Computed values

* Hf4Zr2AlAs2 (Amm2, No. 38): LAK (remark: doubtful: it includes the strain energy of another functional's geometry) E_form -0.63 eV atom⁻¹
* Pb3Sn2SSe4 (I4/mmm, No. 139): optPBE-vdW (remark: doubtful: it includes the strain energy of another functional's geometry) E_form -0.56 eV atom⁻¹
* Nb2Pt2Ag3Pd5 (Cm, No. 8): SCAN+rVV10 (remark: doubtful: it includes the strain energy of another functional's geometry) E_form -0.32 eV atom⁻¹
* Li2Ba2BiSb (Imma, No. 74): vdW-DF2 (remark: doubtful: it includes the strain energy of another functional's geometry) E_form -0.97 eV atom⁻¹
* ZrVN2 (P3m1): LDA E_form -1.94 eV atom⁻¹
* Ta3Al2C (P4_132, No. 213): MACE-MPA-0 (machine-learned potential) E_form -0.48 eV atom⁻¹
* TiVGe (Pnma, No. 62): GGA-PBEsol E_form -0.62 eV atom⁻¹
* ordered Mo1.5W0.5Sb3 (Cm, No. 8): SOGGA E_form 0.00 eV atom⁻¹
* Zr6Zn5In (Immm, No. 71): HSE (remark: doubtful: it includes the strain energy of another functional's geometry) E_form -0.28 eV atom⁻¹
* Ta3NbC (C2/m, No. 12): HSE (remark: doubtful: it includes the strain energy of another functional's geometry) E_form -0.38 eV atom⁻¹
* Sr2Pd6Sn (C2/m, No. 12): HSE E_form -0.72 eV atom⁻¹
* SrZn2In (R3m, No. 160): r2SCAN+SOC E_form -0.30 eV atom⁻¹
* BaSrTa2N2O4 (Cm, No. 8): LDA (remark: doubtful: it includes the strain energy of another functional's geometry) E_form -2.73 eV atom⁻¹
* TlCdF2Br (P4mm, No. 99): LDA (remark: doubtful: it includes the strain energy of another functional's geometry) E_form -1.72 eV atom⁻¹
* ordered In0.5Al0.5Se (P-1, No. 2): r²SCAN (remark: doubtful: it includes the strain energy of another functional's geometry) E_form -0.78 eV atom⁻¹
* Sc3FeC4 (Immm, No. 71): r2SCAN+rVV10 E_form -0.57 eV atom⁻¹
* RbKGe2H6 (Pm, No. 6): GGA-PBEsol E_form -0.15 eV atom⁻¹
* SrPtSb2 (Cmcm, No. 63): r²SCAN E_form -0.85 eV atom⁻¹
* Mg2HgHf3Ti3Ag3 (Cmm2): rev-vdW-DF2 (remark: doubtful: it includes the strain energy of another functional's geometry) E_form -0.10 eV atom⁻¹
* Al2CS (I-42d, No. 122): r²SCAN E_form -0.76 eV atom⁻¹
* HfSe4 (P4/mcc, No. 124): r2SCAN-L E_form -0.82 eV atom⁻¹
* Sb2SeTe2 (P2/m), sheet, 1 layer: SG4 (remark: doubtful: it includes the strain energy of another functional's geometry) E_form -0.13 eV atom⁻¹
* ZrMn6AlIn3Sn2 (P-6m2, No. 187): r²SCAN E_form -0.12 eV atom⁻¹
* VTa2NbC4 (R3m, No. 160): PET-MAD-S 1.6 (machine-learned potential) E_form -0.68 eV atom⁻¹
* AgTeCl2F4 (I4/mmm, No. 139): GGA-PBEsol E_form -1.37 eV atom⁻¹
* InGaSSe (Pmn2_1, No. 31): PBEsol+D3 (remark: doubtful: it includes the strain energy of another functional's geometry) E_form -0.59 eV atom⁻¹
* GaAlBAs3 (Cm, No. 8): r2SCAN+rVV10 E_form -0.26 eV atom⁻¹
* Cd2Hg2SiGeSe8 (C2, No. 5): LAK (remark: doubtful: it includes the strain energy of another functional's geometry) E_form -0.41 eV atom⁻¹
* Ta10Ge7 (P-31m): GGA-PBEsol E_form -0.37 eV atom⁻¹
* BaV2O6 (C222, No. 21): r²SCAN E_form -2.87 eV atom⁻¹; vs experimental value: formation enthalpy = -2280 kJ/mol (298 K, thermochemical tables)
* K2S2O5 (P2_1/m, No. 11): vdW-DF2 (remark: doubtful: it includes the strain energy of another functional's geometry) E_form -1.69 eV atom⁻¹; vs experimental value: formation enthalpy = -362.6 kcal/mol, or -1.747 eV/atom (298 K)
* MgNi2Cu3 (R-3m, No. 166): BEEF-vdW (remark: doubtful: it includes the strain energy of another functional's geometry) E_form -0.02 eV atom⁻¹